DFT results

According to HSE, the (11-20) surface of Cd3HgS2Se2 (R3m) (6.3 Å film) has an ionization energy of 6.20 eV.
At the GGA-PBEsol level, the (100) surface of NaAgF2 (C2/m) (5.4 Å film) shows an ionization energy of 5.79 eV.
At the GGA-PBEsol level, In₄AlSb₅(1 0 0) surface (#119) (9.1 Å film) shows an ionization energy of 4.63 eV.
At the GGA-PBEsol level, a tin-on-zirconium substitution in a sheet of ZrPtSSe₃ (1 in 6) (remark: doubtful) shows an ionization energy of 5.47 eV.
At the r²SCAN level, Sr₂AuBi(1 1 0) surface (#225) (5.6 Å film) shows an ionization energy of 3.17 eV.
According to vdW-DF-cx, a sheet of ZrSnSe4 (Imm2) (2 layers) (remark: doubtful) has an ionization energy of 5.54 eV.
At the PBEsol+D3(BJ) level, BeZn₃SeTe₃(0 1 0) surface (#8) (8.3 Å film) shows an ionization energy of 5.42 eV.
At the DFT-LDA level, a (100) thin film of K₂CdSiTe₄ (about 13 Å thick (on the ordered crystal's own axes), with S for the outermost Te) shows an ionization energy of 5.15 eV.
At the HSE06+D3 level, a free-standing 2D crystal of MgSnAt₄ (#12) (1 layer) shows an ionization energy of 5.64 eV.
At the rev-vdW-DF2 level, a sheet of β-TeI (C2/m) (2 layers) shows an ionization energy of 5.91 eV.
According to HSE06@PBE, a sheet of Ga4Se3S (Cm) (1 layer) (remark: doubtful) has an ionization energy of 6.41 eV.
At the HSE12 level, a (100) thin film of CuBiO₃ (about 10 Å thick (on the ordered crystal's own axes), with As for the outermost Bi) (remark: doubtful: this k-mesh is coarse for a metal) shows an ionization energy of 6.84 eV.
According to MS-PBEl, RbClF(0 0 1) surface (#139) (9.2 Å film) has an ionization energy of 5.84 eV.
At the mBEEF level, LiMgCl₂Br(0 1 0) surface (#11) (11.3 Å film) shows an ionization energy of 7.71 eV.
According to HSE, Ba₂Zr₃O₈(1 1 0) surface (#12) (11.5 Å film) has an ionization energy of 5.97 eV.
At the r²SCAN level, Pb₅SnS₆(1 1 0) surface (#10) (3.6 Å film) shows an ionization energy of 4.11 eV.
According to GGA-PBEsol, the (100) surface of KHSe3 (P-1) (18.9 Å film) has an ionization energy of 4.74 eV.
According to rev-vdW-DF2, the (100) surface of GaAlSb2 (Pca21) (15.0 Å film) has an ionization energy of 4.65 eV.
At the HSE level, BaZrPd₂Sb₂(11-20) surface (#164) (9.1 Å film) shows an ionization energy of 3.67 eV.
According to r²SCAN, BaGaTaO₅(0 1 0) surface (#15) (9.4 Å film) has an ionization energy of 5.24 eV.
When SnSe (orthorhombic (GeS-type, Pnma)) is measured, the ionisation energy is 4.92 eV ((100) face, XPS secondary cut-off). According to DFT-LDA, the (110) surface of SnSe (I4/m) (12.1 Å film) has an ionization energy of 5.37 eV.
At the HSE level, CoAsO₄(1 1 0) surface (#74) (6.0 Å film) shows an ionization energy of 7.80 eV.
According to r²SCAN, the (100) surface of Mg2SnSiAs4 (I-4) (6.0 Å film) has an ionization energy of 5.20 eV.
According to HSEsol, SnSi₆C(0 1 0) surface (#8) (7.3 Å film) has an ionization energy of 4.76 eV.
According to GGA-PBEsol, RbAgHgTe₂(1 0 0) surface (#12) (13.7 Å film) has an ionization energy of 3.95 eV.
At the GGA-PBEsol level, NaNiO₂(0 1 0) surface (#59) (6.8 Å film) (remark: doubtful) shows an ionization energy of 3.90 eV.
At the mTASK level, NaBeP(11-20) surface (#187) (3.7 Å film) shows an ionization energy of 3.18 eV.
At the r²SCAN level, K₅AuP₂(11-20) surface (#166) (11.1 Å film) shows an ionization energy of 2.23 eV.
At the GGA-PBEsol level, YAgSe₂(0 0 1) surface (#19) (20.4 Å film) shows an ionization energy of 5.74 eV.
At the TASK level, a sheet of Hf2PtSe4Te2 (Cm) (1 layer) (remark: doubtful) shows an ionization energy of 4.94 eV.
According to r²SCAN, the (100) surface of Ag2GeSSe2 (Cmc21) (18.2 Å film) has an ionization energy of 5.58 eV.
At the GGA-PBEsol level, CdSn₄Te₅(1 1 0) surface (#79) (13.9 Å film) shows an ionization energy of 4.31 eV.